First-principles data

In the lab, InSb (F-43m) shows a work function of 4.77 eV (300 K, photoelectric emission). With r2SCAN, we obtain for a beta-Sn-type indium antimonide(100) slab (9.0 Å film) a vacuum work function of 4.58 eV.
With PBEsol, we obtain for a (110) slab of ScTaMnCo intermetallic [P4mm] (6.5 Å film) (remark: doubtful) a vacuum work function of 4.23 eV.
With PBEsol, we obtain for a sheet of VCl3 a vacuum work function of 5.66 eV.
With PBEsol, we obtain for an ordered PdSi0.5Ge0.5(001) slab [P21] (21.4 Å film) a vacuum work function of 4.59 eV.
Experiment gives InP (F-43m) a work function of 4.65 eV ((110) face). Calculations on a rock salt indium phosphide(110) slab (3.9 Å film) with rSCAN yield a vacuum work function of 4.71 eV.
Experiment gives Co (fcc, Fm-3m) a work function of 5 eV. With PBEsol, we obtain for the (001) surface of Co [Fm-3m] (19.1 Å film) a vacuum work function of 4.79 eV.
Calculations on a (010) slab of Ca2PdCd intermetallic [Amm2] (8.3 Å film) with revPBE yield a vacuum work function of 2.68 eV.
With PBE, we obtain for the (100) surface of RuNbO4 [Cmmm] (9.7 Å film) a vacuum work function of 4.68 eV.
Measurements on ZrN (Fm-3m) find a work function of 3.9 eV. Calculations on a rock salt zirconium nitride(110) slab (6.4 Å film) with PBEsol yield a vacuum work function of 2.99 eV.
Calculations on a (001) slab of iron (Fe) (about 7 Å thick, with Mn for the outermost Fe) with RPBE yield a vacuum work function of 3.64 eV.
With r2SCAN, we obtain for a (100) slab of niobium dioxide (NbO2) [C2/m] (6.1 Å film) a vacuum work function of 2.71 eV.
In the lab, the (001) surface of Mo (Im-3m) shows a work function of 4.53 eV (bcc, single crystal, (001) face). Calculations on a body-centered cubic molybdenum(001) slab (9.5 Å film) with optB88-vdW yield a vacuum work function of 4.09 eV.
Experimentally, Si (Fd-3m) has a work function of 4.7 eV (single crystal, (110) face, clean reconstructed surface). Calculations on a silicon-II(110) slab (11.9 Å film) with PBE yield a vacuum work function of 4.72 eV.
With PBEsol, we obtain for a Cu3Au-type Ni3Mn(111) slab (4.0 Å film) a vacuum work function of 4.85 eV.
Calculations on an epsilon-Ag3Sn(001) slab [Pmmn] (5.3 Å film) with optB88-vdW yield a vacuum work function of 4.38 eV.
When C (graphene, P63/mmc) is measured, the work function is 4.6 eV (monolayer). With r2SCAN+rVV10, we obtain for an isolated sheet of carbon (C) [R-3m] (2 layers) (remark: doubtful) a vacuum work function of 4.30 eV.
As measured, NiSi (Pnma) has a work function of 4.82 eV. Calculations on a B20 nickel monosilicide(001) slab (4.5 Å film) with vdW-DF-cx yield a vacuum work function of 4.75 eV.
Experiment gives the (001) surface of Ag (Fm-3m) a work function of 4.64 eV (fcc, single crystal, (001) face). With LDA, we obtain for a fcc silver(001) slab (16.0 Å film) a vacuum work function of 4.67 eV.
Calculations on a (001) slab of tantalum niobium silicide (Ta2NbSi6) [C222] (19.7 Å film) with PBEsol yield a vacuum work function of 4.24 eV.
With PW91, we obtain for an eta-AuSn4(001) slab [Ccce] (9.8 Å film) a vacuum work function of 4.23 eV.
Calculations on Sn_Sb in a sheet of Bi2Sb2SeTe5 (1 in 4) with LDA yield a vacuum work function of 5.17 eV.
With PBE, we obtain for a Si2CGe(11-20) slab [P3m1] (5.2 Å film) a vacuum work function of 4.49 eV.
Calculations on a LaSbTe(100) slab [P4/nmm] (10.9 Å film) with PBEsol yield a vacuum work function of 4.37 eV.
Calculations on an isolated sheet of TiSSe [P3m1] (2 layers) with r2SCAN+D3(BJ) yield a vacuum work function of 5.54 eV.
With PBE, we obtain for the (010) surface of TaWSi4 [Cmmm] (4.0 Å film) a vacuum work function of 4.60 eV.
Calculations on a (11-20) slab of tungsten titanium carbide (WTiC2) [R-3m] (6.1 Å film) with PBE yield a vacuum work function of 4.21 eV.
With LDA, we obtain for the (001) surface of NiB [Cmcm] (6.0 Å film) a vacuum work function of 5.47 eV.
Calculations on a delafossite copper indium oxide(10-10) slab (5.8 Å film) with PBE yield a vacuum work function of 5.55 eV.
With AM05, we obtain for a (11-20) slab of manganese nickel telluride (MnNiTe2) [R-3m] (5.7 Å film) a vacuum work function of 3.84 eV.
With PBEsol, we obtain for the (010) surface of PdAg2ZnAl4 [Amm2] (4.5 Å film) a vacuum work function of 4.44 eV.
Calculations on a Zr3CN2(001) slab [Immm] (9.8 Å film) with PBEsol yield a vacuum work function of 2.64 eV.
With PBEsol, we obtain for a Nb2CN(11-20) slab [P3m1] (4.9 Å film) a vacuum work function of 3.97 eV.